Simulation summary

compound; space group; system; functional; remark; result; measured
ZnMoS4; P2/c, no. 13; -; HSE06; -; calculated E_gap 0.00 eV; -
Ir4Co; R-3m, no. 166; -; PET-OMat-S (machine-learned potential); -; volume 13.9 Å3/atom; -
Cd5ZnTe4Se2; Cm, no. 8; -; mBEEF; -; calculated E_gap 1.03 eV; -
Hg2Zn3S2Te3; Imm2, no. 44; [100] axis strained uniaxially by +2%; HSE06; -; calculated E_gap 0.81 eV; -
TiZr2S6; C2/m; -; vdW-DF2; doubtful; electron effective mass m* 0.99 m₀; -
MgP4O8; P-1, no. 2; -; PBEsol; doubtful; "average high-frequency dielectric constant 4.243; polarization-averaged long-wavelength refractive index 2.060"; -
ReAlPb; I4mm; -; PBEsol; -; "C44 114.2 GPa; VRH Poisson's ratio 0.221; polycrystalline longitudinal sound velocity 4.468 km/s; v_t (polycrystal) 2.673 km/s; Debye temperature Θ_D from the average sound velocity 340.1 K"; -
AlSiO3; P-31m, no. 162; -; r2SCAN; -; formation energy -2.94 eV atom⁻¹; -
La2PdGe; Amm2, no. 38; -; HSE06; -; calculated E_gap 0.00 eV; -
GaSn2; C2/m, no. 12; -; r²SCAN+D3(BJ)-ATM; -; volume 24.1 Å3/atom; -
TiV5C3; R3; -; PBEsol; -; volume 10.9 Å3/atom; -
In2AlGaTe4; I-42m, no. 121; -; r²SCAN+SOC; -; formation energy -0.41 eV atom⁻¹; -
K4BeAs2; R-3m, no. 166; -; r2SCAN; without LO-TO splitting; ω_max(Γ) 791 1/cm; -
V3Ta2NbC6; P4mm, no. 99; -; HSE12; -; volume 10.0 Å3/atom; -
ZnAlPSe; R3m, no. 160; -; PBEsol on HSE06 bands + spin-orbit coupling; -; "mobility of holes parallel to the basal plane at T = 300 K 104.5 cm² V⁻¹ s⁻¹; hole mobility along the c axis at 300 K 66.19 cm² V⁻¹ s⁻¹; average μ_h in the strain plane at 300 K 104.5 cm² V⁻¹ s⁻¹; μ_h (300 K, perpendicular to the strained plane) 66.19 cm² V⁻¹ s⁻¹"; -
NaRhSe2; R-3m; -; LDA; -; "hole effective mass (harmonic mean over directions) 1.465 m₀; Voigt–Reuss–Hill shear modulus 30.04 GPa; isotropic Young's modulus in the Voigt–Reuss–Hill (VRH) scheme 77.66 GPa; C11 140.4 GPa; C12 49.88 GPa"; -
Sc3InB4; Pmmm, no. 47; -; r2SCAN; -; electronic density of states near the Fermi level (within about 0.2 eV) 0.350 states/eV per atom; -
In3AlAs4; R3m, no. 160; -; r2SCAN; -; calculated E_gap 0.52 eV; -
Ga2SSe2; I41md, no. 109; -; rev-vdW-DF2; doubtful: it includes the strain energy of another functional's geometry; formation energy -0.58 eV atom⁻¹; -
GaAl2BSb4; Pm, no. 6; -; HSE06; -; calculated E_gap 0.79 eV; -
Ga3AlAsSb3; Pmm2, no. 25; -; PBE0; -; calculated minimum direct band gap 1.535 eV; -
Zr4Ag3In; P4/mmm, no. 123; -; PBEsol; -; "density ρ 8.541 g/cm^3; nearest-neighbor distance averaged over all atoms 3.000 angstrom; a-axis length 4.256 angstrom; cell length c 8.622 angstrom; average nearest-neighbor distance at the 12-coordinate Ag site 3.016 angstrom"; -
alpha-SnS; Pnma; -3% biaxial strain in the (001) plane; WC; -; calculated minimum direct band gap 1.013 eV; unstrained SnS (orthorhombic puckered-layer (Pmcn), Pnma): smallest direct gap = 1.28 eV (300 K, polarized reflection/transmission)
ZrTiPbO2; Cmcm, no. 63; -; optB88-vdW; -; magnetic moment 0.14 Bohr magnetons per atom; -